Benchmark for C24H16F4I2N2 (P-1)

Volume
- calculated, rVV10: 11.22 Å³/atom
- calculated, r2SCAN+rVV10: 10.96 Å³/atom
- calculated, PET-OMat-S+D3(BJ) (machine-learned potential): 11.47 Å³/atom
- expt.: 11.66 Å³/atom (173 K, diffraction)